Computed values

Mg2GeO4 (Imma) by r2SCAN+D3(BJ) => volume 10 Å³ per atom [measured: Mg2GeO4 (Fd-3m): volume = 10.01 Å³/atom (diffraction)]
ordered Sn0.1Ge0.3Si0.6 (Imm2) by r²SCAN => volume 22 Å³ per atom
Ni3Fe2Mn (P4/mmm) by r²SCAN => volume 12 Å³ per atom
PbMg2Se2S (C2/m) by GGA-PBEsol => volume 22 Å³ per atom